Calculated properties

* In3PAsSb [Pm, monoclinic]: DFT (LDA) (remark: doubtful: it includes the strain energy of another functional's geometry) formation energy -0.1 eV per atom
* M'-YTaO4 [P2/c, monoclinic]: MACE-MPA-0+D3(BJ) (machine-learned potential) volume 12 Å³ per atom [lab value: volume 12.21 Å³/atom (diffraction)]
* zinc-blende InP [F-43m]: DFT-PBE lattice constant a 5.959 Å, density 4.576 g/cm³, mean distance to the nearest neighbour 2.580 Å, shortest distance from In to another atom 2.580 Å [lab value: a = 5.87 Å (cubic, single crystal), density 4810 kg/m³ (zincblende, 298 K)]
* ordered PtGe0.375Si0.625 [Pm, monoclinic], biaxial ε∥ = -1%, (001) plane: rSCAN density of states within about 0.4 eV of the Fermi level 0.257 states/eV per atom